{"formula": "ordered Ge0.5Si0.5C", "sg": "P3m1, trigonal", "case": "biaxially strained by +1.2% in the (11-20) plane", "xc": "MACE-MPA-0 (machine-learned potential)", "remark": "without LO-TO splitting", "maximum zone-center phonon frequency (no LO-TO splitting) [cm^-1]": 735}
{"formula": "Ca4Al2TaNbO12", "sg": "I4/mmm", "xc": "r2SCAN+rVV10", "softest optical mode frequency at q = 0 (negative if unstable) [cm^-1]": -239.0}
{"formula": "TiMoAl6", "sg": "P4/mmm, tetragonal", "xc": "DFT (LDA)", "mean density of states in a window of roughly ±0.2 eV centred on E_F [states/eV per atom]": 0.338}
{"formula": "2H-niobium(IV) selenide", "case": "biaxially strained by -0.5% in the (0001) plane", "xc": "r2SCAN+D3(BJ)", "out-of-plane strain ε_⊥ for the (0001) orientation [%]": 0.308}
{"formula": "PbSi2Ge3", "sg": "Cm, monoclinic", "xc": "DFT-PBE", "average nearest-neighbor distance at the 4-coordinate Pb site [angstrom]": 2.698}
{"formula": "thiogallate-type cadmium aluminum sulfide", "xc": "WC", "volume [Å³ per atom]": 22.2, "experimental value": "volume 22.82 Å³/atom (diffraction)"}
{"formula": "WN (tungsten mononitride)", "sg": "P6_3/mmc, hexagonal", "xc": "DFT-r2SCAN", "volume [Å³ per atom]": 10.1, "experimental value": "WN (P-6m2): volume 10.23 Å³/atom (diffraction)"}
{"formula": "PtPb4", "sg": "P4/nbm, tetragonal", "case": "biaxially strained by -1.5% in the (100) plane", "xc": "SevenNet-0 (machine-learned potential)", "strain energy [meV atom⁻¹]": 2.377, "average in-plane stress (tensile positive) [GPa]": -0.877}
{"formula": "Hf2N2S", "sg": "P6_3/mmc, hexagonal", "case": "biaxially strained by -3% in the (0001) plane", "xc": "DFT-PBEsol", "remark": "without LO-TO splitting", "maximum zone-center phonon frequency (no LO-TO splitting) [cm^-1]": 686}
{"formula": "PbCuPF", "sg": "P4/mmm", "xc": "PET-MAD-S 1.6 (machine-learned potential)", "E_f [eV/atom]": -0.67}
{"formula": "D023 titanium trialuminide", "xc": "DFT-PBE", "volume [Å³ per atom]": 15.8}
{"formula": "HfSiO4 (hafnium(IV) silicate)", "sg": "P-3m1, trigonal", "case": "at 0.5 gigapascals", "xc": "DFT-PBE", "volume [Å³ per atom]": 22.5, "experimental value": "HfSiO4 (I41/amd) at ambient pressure: volume 10.73 Å³/atom (diffraction)"}
{"formula": "Mn2PBr", "sg": "Cm, monoclinic", "case": "+2% axial strain in the [100] direction", "xc": "HSEsol", "maximum local spin moment [μB]": 4.176}
{"formula": "Sn3GeSi2N8", "sg": "Imm2, orthorhombic", "case": "+2.25% shear, axes [001] and [010]", "xc": "DFT (LDA)", "average electron effective mass [m₀]": 0.19}
{"formula": "K2MnCo2O4", "sg": "Cc, monoclinic", "xc": "PBE+U", "cell length a [angstrom]": 15.03, "b-axis length [angstrom]": 6.397, "c-axis length [angstrom]": 5.936, "β (conventional cell) [°]": 104.3}
{"formula": "CoPdF4", "sg": "Cmmm, orthorhombic", "case": "biaxially strained by +1.5% in the (001) plane", "xc": "DFT-PBE", "calculated bandgap energy [eV]": 0.00}
{"formula": "TaVMoO8", "sg": "Cm, monoclinic", "case": "biaxially strained by -3% in the (100) plane", "xc": "PET-OMat-S (machine-learned potential)", "strain energy [meV atom⁻¹]": 18.86, "average in-plane stress (tensile positive) [GPa]": -7.787}
{"formula": "Ti2CN", "sg": "P-3m1", "case": "on the lattice of Zr2CN", "xc": "DFT-PBEsol", "mean density of states in a window of roughly ±0.2 eV centred on E_F [states/eV per atom]": 0.551, "Fermi-surface average of v_F [10⁵ m/s]": 2.979}
{"formula": "InGaAlSb3", "sg": "P3m1", "xc": "r2SCAN+D3(BJ)", "remark": "without LO-TO splitting", "maximum zone-center phonon frequency (no LO-TO splitting) [cm^-1]": 322}
{"formula": "GeSc2Se4", "case": "sheet", "xc": "r2SCAN+rVV10", "cell length a [angstrom]": 3.809, "average nearest-neighbour interatomic distance [angstrom]": 2.626, "distance between the outermost atomic planes [angstrom]": 10.56, "shortest center-to-vertex distance in the Ge coordination polyhedron [angstrom]": 2.585, "distance from Ge to its farthest first-shell neighbor [angstrom]": 2.585}
{"formula": "BaAlGe", "sg": "P-6m2, hexagonal", "xc": "DFT (LDA)", "E_f [eV/atom]": -0.53}
{"formula": "ordered WS0.5Se1.5", "sg": "Pmn2_1, orthorhombic", "case": "biaxially strained by -2.25% in the (001) plane", "xc": "PBE+D3(BJ)", "remark": "without LO-TO splitting", "maximum zone-center phonon frequency (no LO-TO splitting) [cm^-1]": 400}
{"formula": "W2Se3Te", "sg": "P-3m1", "case": "+5.4% shear strain between [1-100] and [11-20]", "xc": "rVV10", "average nearest-neighbour interatomic distance [angstrom]": 2.590, "shortest center-to-vertex distance in the Se coordination polyhedron [angstrom]": 2.560, "distance from Se to its farthest first-shell neighbor [angstrom]": 2.608}
{"formula": "Mo3Fe3N", "sg": "Fd-3m", "case": "-3% uniaxial strain along [110]", "xc": "r2SCAN+rVV10", "remark": "not the ground state", "mean density of states in a window of roughly ±0.4 eV centred on E_F [states/eV per atom]": 0.727, "spin polarization near the Fermi level [%]": -0.90, "maximum local spin moment [μB]": 2.524}
{"formula": "Al (aluminium)", "xc": "DFT-PBEsol", "volume [Å³ per atom]": 16.2, "experimental value": "volume 16.41 Å³/atom (diffraction)"}
{"formula": "hexagonal boron nitride", "xc": "GW (G0W0 from PBE)", "calculated bandgap energy [eV]": 5.09, "experimental value": "band gap 6.4 eV (hexagonal, approximate)"}
{"formula": "rocksalt barium monosulfide", "xc": "DFT-PBE", "harmonic mean of the directional hole effective masses [m₀]": 0.591}
{"formula": "brookite titanium(IV) oxide", "case": "-1% axial strain in the [001] direction", "xc": "GFN1-xTB (tight binding)", "harmonic mean of the directional hole effective masses [m₀]": 4.515, "strain energy [meV atom⁻¹]": 0.619, "uniaxial stress σ (positive in tension) [GPa]": -1.985, "experimental value": "unstrained TiO2 (anatase, I41/amd): hole mass 0.8 m_e (298 K)"}
{"formula": "TaWO5", "sg": "Amm2, orthorhombic", "case": "under biaxial strain of +4.5% in the (100) plane, other dimensions fixed", "xc": "DFT-PBEsol", "average nearest-neighbour interatomic distance [angstrom]": 1.938, "shortest center-to-vertex distance in the O coordination polyhedron [angstrom]": 1.846, "distance from O to its farthest first-shell neighbor [angstrom]": 2.130}
{"formula": "Ta2WMo2", "sg": "Fmmm", "case": "+3% biaxial strain in the (001) plane", "xc": "rSCAN", "calculated bandgap energy [eV]": 0.00}
{"formula": "α-alane (aluminum trihydride)", "case": "biaxially strained by -0.8% in the (0001) plane", "xc": "DFT-PBEsol", "average electron effective mass [m₀]": 0.32}
{"formula": "lacunar spinel Mo4GaSe8", "xc": "DFT-PBEsol", "volume [Å³ per atom]": 19.9, "experimental value": "volume 20.28 Å³/atom (300 K, diffraction)"}